Computed values

[r2SCAN] tetragonal Lu2IrPd (I4/mmm): net magnetic moment μ = 0.0 Bohr magnetons per atom
[PBEsol, Reuss's bound at 300 K] tetragonal ordered Mg0.4Hg0.4Zn0.2Pd (P4/mmm): PBEsol Reuss bulk modulus K_R at 300 K = 121.1 GPa
[r2SCAN] rhombohedral Li2HfH4 (R-3m): spin polarization of the current (negative for minority spin) = 0.0 %
[r2SCAN] rhombohedral KNbO3 (R-3): E_f = -2.7 eV atom⁻¹; vs lab value: KNbO3 (orthorhombic perovskite, Amm2): formation enthalpy = -1336 kJ/mol (powder, 298 K, oxide melt solution calorimetry with thermochemical cycle)
[r2SCAN+rVV10] tetragonal CdGe2S4 (I-4) (remark: without LO-TO splitting): top zone-centre optical mode = 394 cm^-1
[r2SCAN+rVV10] tetragonal Na4InBr5 (I4/mmm): atomic volume = 28 Å^3/atom
[r2SCAN, of the electrons alone, at long wavelengths] tetragonal Li2CaSnS4 (I-42m): refractive index n = 2.196, Δn = 0.042
[HSE06] GeO2 (P41212): computed band gap E_g = 5.4 eV; vs lab value: GeO2 (rutile, P42/mnm): band gap = 4.68 eV (10 K, optical absorption)